Pd₂AuCu₃ (space group #123) by PET-OMAD-S (machine-learned potential) -> volume 13 A^3/atom
MgO (space group R3m) by MACE-MPA-0 (machine-learned potential) -> volume 12 A^3/atom; vs measured: MgO (Fm-3m): volume 9.34 Å³/atom (296 K, diffraction)
half-Heusler ZrPtSn, [001] axis strained uniaxially by -1.5% by WC -> volume 21 A^3/atom
TaNbN2 (space group P31m) by vdW-DF-cx -> volume 11 A^3/atom
Sc2ZnAl3 (space group Pmm2) by DFT-r2SCAN -> volume 18 A^3/atom
NaCaCdAs (space group #216) by DFT (LDA) -> volume 22 A^3/atom
cinnabar (HgS) (space group P3221) by DFT (LDA) -> volume 22 A^3/atom; vs measured: volume 23.55 Å³/atom (diffraction)
Zr₃HfAl₈ (space group #156) by MACE-MPA-0 (machine-learned potential) -> volume 18 A^3/atom
V₂Sn (space group #139), biaxially strained by +1% in the (100) plane by r2SCAN+SOC -> volume 16 A^3/atom
Ba₂CrTaO₆ (space group #225) by DFT-r2SCAN (remark: not the ground state) -> volume 13 A^3/atom
ilmenite nickel titanium trioxide (space group #148), [0001] axis strained uniaxially by -1% by DFT-HSE06 (remark: not the ground state) -> volume 10 A^3/atom; vs measured: unstrained NiTiO3 (R-3): volume 10.11 Å³/atom (diffraction)
SnZn₃Te₄ (space group #215) by SCAN -> volume 32 A^3/atom
CaNiC₂ (space group #38) by r2SCAN+rVV10 -> volume 12 A^3/atom
KScIn₂I₅Cl (space group #1) by DFT (LDA) -> volume 37 A^3/atom
W2MoSnC4 (space group P3m1) by DFT-PBEsol -> volume 13 A^3/atom
K₄BeP₂ (space group #166) by DFT-r2SCAN -> volume 32 A^3/atom; vs measured: volume 32.36 Å³/atom (diffraction)
Ba₃Ti₂O₇ (space group #42), [010] axis strained uniaxially by -2.25% by rigid-ion Morse (force field) (remark: doubtful) -> volume 14 A^3/atom
TaPt₅ (space group #12) by DFT-r2SCAN -> volume 16 A^3/atom
Sc₂InAlN₄ (space group #160) by DFT-r2SCAN -> volume 11 A^3/atom
Tm₂In (space group #194), 3 GPa by PET-OMat-S (machine-learned potential) -> volume 26 A^3/atom; vs measured: Tm2In (P63/mmc) at ambient pressure: volume 26.58 Å³/atom (diffraction)
Ga₃BN₂P₂ (space group #156) by TM -> volume 14 A^3/atom
PbSi₄C (space group #44) by PET-OMat-S (machine-learned potential) -> volume 20 A^3/atom
NaCuInGaTe₄ (space group #82) by DFT-r2SCAN -> volume 32 A^3/atom
HfVSi2C4 (space group P3m1) by DFT-r2SCAN -> volume 12 A^3/atom